First-principles data

## FeNi (I41/amd, No. 141)
r2SCAN results
maximum magnetic moment on an individual atom: 3.03 μB
magnetic polarization J: 1.90 T
abs((N_↑ − N_↓)/(N_↑ + N_↓)) at EF: 68 %
energetic preference for ferromagnetism over the lowest-lying alternative ordering: 107 meV per magnetic atom
experimental value: FeNi (alloy, Fm-3m): ordered moment 2.6 μB (for Fe, neutron diffuse scattering); FeNi (Fm-3m): saturation magnetisation 1.596 T (298 K)

## CaCo4 (I4/mmm, No. 139)
r2SCAN results
E_form: 0.17 eV per atom

## (1 1 1) La3RuN5 surface (P4/ncc, No. 130)
r2SCAN+rVV10 results
workfunction: 2.84 eV

## NaRhGeO4 (P4122)
r2SCAN results
a-axis lattice thermal conductivity at room temperature (r2SCAN, phonon BTE): 17.24 W/(m K)
κ_lat,b (300 K, BTE, r2SCAN): 17.24 W/(m K)
c-axis lattice thermal conductivity at room temperature from the Boltzmann transport equation with r2SCAN: 18.38 W/(m K)
phonon MFP at 50% of cumulative κL at room temperature from the Boltzmann transport equation with r2SCAN: 113.8 nm
direction-averaged phonon thermal conductivity of the isotopically pure crystal at room temperature from the Boltzmann transport equation with r2SCAN: 17.85 W/(m K)
relative weight of four-phonon processes in the scattering of heat-conducting phonons at room temperature (r2SCAN Boltzmann transport): 2.7 %

## MgV2Ir3Sb3 (Imm2, No. 44)
Meep, on r2SCAN with the gap of HSE06 results
extinction ratio of the wire-grid polariser at a wavelength of 365 nm: 51.3 dB
wire-grid polarizer transmittance at 365 nm: 59 %

## D019 WCo3 (P63/mmc, No. 194)
r2SCAN results
E_form: 0.09 eV per atom

## AlSb7O19 (C2, No. 5), nonmagnetic calculation
r2SCAN results
E_form: -1.61 eV per atom

## MoO3 (P63cm)
r2SCAN+U results
atomic volume: 15.3 Å3/atom
experimental value: MoO3 (Pnma): volume 12.69 Å³/atom (diffraction)